Computed values

## PbNi₄Hf₄Si₃ (space group #215), neutral Ni antisite on the Hf site (site 2 of 2), 24-atom cell
PBE results
remark: doubtful: the moment doesn't fit the electron count, so bands are partly filled on this k-mesh
theoretical ε(lowest unoccupied) − ε(highest occupied): 0.000 eV

## Cd₃S₂Se (space group #119), P-on-Se substitution, 1 in 5
PBE results
remark: doubtful: the moment doesn't fit the electron count, so bands are partly filled on this k-mesh
theoretical widest DOS gap near the Fermi level E_F: 0.664 eV
theoretical ε(lowest unoccupied) − ε(highest occupied): 0.000 eV

## PbBi, (110) film, about 12 Å thick ({100} on the underlying cubic axes)
PBEsol results
E_vac − E_F: 3.88 eV

## Ga₂NAs (space group #156), (112̄0)-oriented surface, 7.1 Å film
r²SCAN+D4 results
remark: doubtful: it includes the strain energy of another functional's geometry
specific surface energy: 0.27 J/m^2

## Zn₃MgO₄ (space group #160), (112̄0)-oriented surface, 8.1 Å film
SevenNet-l3i5 (machine-learned potential) results
specific surface energy: 0.99 J/m^2

## rhombohedral bismuth (space group #166)
PBE results
unit cell dimension a: 4.582 angstrom
lattice parameter c: 12.11 angstrom
mass density: 9.455 g cm⁻³
nearest-neighbor distance averaged over all atoms: 3.105 angstrom
closest atom–atom distance: 3.105 angstrom
lab value: a = 4.55, c = 11.85 Å (R-3m), density = 9.8 g/cm³ (rhombohedral, 298 K)

## palladium(II) selenide (PdSe) (space group #164), neutral Pd vacancy, 36-atom cell
r2SCAN results
average DOS within approximately ±0.4 eV of the Fermi level: 0.549 states/eV per atom

## InPS4 (space group I-4), Ge substituting for P, 1 in 5
r²SCAN+D3(BJ)-ATM results
theoretical widest DOS gap near the Fermi level E_F: 2.863 eV
theoretical ε(lowest unoccupied) − ε(highest occupied): 0.000 eV
lab value: undoped InPS4 (I-4): band gap = 3.44 eV

## SrPbF4 (space group R-3m), (11-20) surface, 8.3 Å film
RPBE+D3 results
VBM depth below vacuum: 5.98 eV

## ZnSnO3 (space group C2/m)
PBEsol+D3 results
remark: doubtful
m_h* (harmonic average over directions): 3.000 m₀

## MoWSSe₃ (space group #156), neutral Se antisite on the W site, under -2% of biaxial strain in the (0001) plane, 24-atom cell
PBEsol0 results
remark: doubtful
net μ_spin per cell: 0.500 μB
maximum local spin moment: 0.183 μB

## carbon (C) (space group #166), sheet, 3 layers
HSE06 results
remark: doubtful
E_vac − E_F: 4.33 eV
lab value: C (graphene): work function = 4.5 eV (monolayer, neutral graphene)

## paraguanajuatite (bismuth(III) selenide)
PBE results
remark: doubtful: it includes the strain energy of another functional's geometry
ΔE_f: -0.37 eV atom⁻¹
lab value: formation enthalpy = -33.9 kcal/mol (298 K, free-energy function of solid estimated, Knudsen effusion)

## Ga₅PAs₄ (space group #160), (112̄0)-oriented surface, 8.1 Å film
HSE06 results
theoretical bandgap energy: 1.74 eV
lab value: GaP0.2As0.8 (alloy, F-43m): band gap = 1.67 eV (polycrystal, 1e+17 carriers per cm³, 300 K, direct, electroreflectance)

## β-NaFeO2-type LGSe
HSE06@PBE results
theoretical widest DOS gap near the Fermi level E_F: 3.056 eV
theoretical ε(lowest unoccupied) − ε(highest occupied): 3.056 eV
lab value: band gap = 3.57 eV

## TaTiB4 (space group P6/mmm)
WC results
average DOS within approximately ±0.4 eV of the Fermi level: 0.244 states/eV per atom

## Sn₂MgSSe₂ (space group #164), neutral Mg vacancy, 24-atom cell
r2SCAN results
theoretical widest DOS gap near the Fermi level E_F: 0.349 eV
theoretical ε(lowest unoccupied) − ε(highest occupied): 0.349 eV

## IrTiO₄ (space group #14)
SevenNet-l3i5 (machine-learned potential) results
ΔE_f: -1.85 eV atom⁻¹

## Ni₂Ti₂GeSi (space group #31)
PBEsol results
unit cell dimension a: 3.665 angstrom
lattice constant b: 6.147 angstrom
lattice parameter c: 7.011 angstrom
mass density: 6.599 g cm⁻³
nearest-neighbor distance averaged over all atoms: 2.395 angstrom
closest atom–atom distance: 2.296 angstrom

## TaMoS4, sheet
PBEsol results
E_vac − E_F: 6.02 eV

## SnSiO₄ (space group #82), (100)-oriented surface, 10.5 Å film
RPBE results
CBM depth below vacuum: 5.11 eV

## B1 barium selenide, (001)-oriented surface, 10.0 Å film
PBE0@PBE results
theoretical bandgap energy: 3.57 eV
lab value: bulk BaSe (NaCl type, Fm-3m): band gap = 3.42 eV (single crystal, 2 K, indirect, X conduction band to Gamma valence band)

## SnSi₃Ge₄ (space group #8), neutral Ge vacancy (site 8 of 8), 48-atom cell, from the pure elements
PET-OMat-S (machine-learned potential) results
defect formation energy: 0.02 eV

## CrB-type scandium monosilicide (space group #63), (100)-oriented surface, 7.9 Å film
PET-MAD-S 1.6 (machine-learned potential) results
specific surface energy: 1.92 J/m^2